RPBE gives In2AlGaS6 (R3) a calculated band gap of 1.01 eV.
PBEsol gives GaIn₂N₃ (P-3m1, No. 164) a calculated band gap of 0.43 eV.
LDA gives VReSi4 (C2/m) a calculated band gap of 0.00 eV.
revPBE predicts that the (11-20) face of sudburyite (PdSb) (thickness t = 6.1 Å) has a calculated band gap of 0.00 eV. As measured, bulk PdSb (B8_1, P63/mmc) has a band gap of 0 eV (a metal, no gap).
HSE06@PBE predicts that PbBr₂ (P6₃mc, No. 186) has a calculated band gap of 3.33 eV. Experiment gives PbBr2 (Pnma) a band gap of 4.1 eV (8 K, two-photon excitation spectroscopy).
PBEsol predicts that Al₂PAs (P3m1, No. 156) has a calculated band gap of 1.60 eV.
HSE06@PBE gives the (11-20) face of InAlN₂ (P3m1, No. 156) (thickness t = 6.7 Å) a calculated band gap of 2.07 eV. Experiment gives Al0.5In0.5N (alloy, wurtzite, P63mc) an optical gap of 2.56 eV (film, sputtered on sapphire, degenerate n-type 10^20-10^21 cm-3, Burstein-Moss shifted).
r2SCAN+D3(BJ) predicts that the (11-20) face of LiGaSe₂ (R3m, No. 160) (thickness t = 12.2 Å) has a calculated band gap of 1.28 eV. Experimentally, bulk LiGaSe2 (Pna21) has a band gap of 3.65 eV (single crystal, 298 K).
GW (G0W0 from PBE) predicts that ilmenite-type LiNbO₃ has a calculated band gap of 5.71 eV. As measured, LiNbO3 (R3c) has an optical gap of 3.8 eV (single crystal, approximate, absorption edge at 330 nm).
HSE06@PBE gives a two-dimensional structure of Mo₂STe₃ (Pmc2₁, No. 26) (2L) a calculated band gap of 1.15 eV.
HSE06@PBE predicts that KN₃ (C2/m, No. 12) has a calculated band gap of 5.37 eV.
HSE06 predicts that a two-dimensional structure of AlBN₂ has a calculated band gap of 4.53 eV.
HSE06@PBE predicts that the (010) face of scotlandite (PbSO₃) (thickness t = 10.8 Å) has a calculated band gap of 4.16 eV.
HSE06@PBE predicts that Sb₂SeSI₂ (Pmc2₁, No. 26) has a calculated band gap of 1.93 eV.
PBE predicts that TiGeO₄ (Cmmm, No. 65) has a calculated band gap of 1.28 eV.
PBEsol+D3(BJ) predicts that GaAlO3 (R3c) has a calculated band gap of 3.80 eV. When GaAlO3 (alloy, R-3c) is measured, the band gap is 6.45 eV (film, XPS energy-loss onset).
HSE06@PBE predicts that a two-dimensional structure of stibnite Sb₂S₃ (Pnma, No. 62) (3L) has a calculated band gap of 1.88 eV. In the lab, bulk Sb2S3 (orthorhombic stibnite, Pnma) shows a band gap of 1.7 eV (single crystal, optical absorption).
SCAN predicts that a thin (010)-oriented layer of WMo (t_film ≈ 9 Å, surface ∥ parent {110}_cubic) has a calculated band gap of 0.00 eV.
HSEsol predicts that Pb₂HfTiO₆ (P4mm, No. 99) has a calculated band gap of 2.86 eV.
HSE03 predicts that SiGe₇ (P-43m, No. 215) has a calculated band gap of 0.69 eV.
r2SCAN+D3(BJ) gives wurtzite MgTe a calculated band gap of 3.25 eV. Measurements on it find a band gap of 3.49 eV (β, wurtzite, direct).
PBE0@PBE gives a sheet of SnPtS4 (P2/m) (2 layers) a calculated band gap of 2.69 eV.
PBE gives the (10-10) face of PdNiBi₂ (P-3m1, No. 164) (thickness t = 14.7 Å) a calculated band gap of 0.00 eV.
HSE06@PBE gives the (100) face of GeSiO₄ (Pmn2₁, No. 31) (thickness t = 8.4 Å) a calculated band gap of 2.99 eV.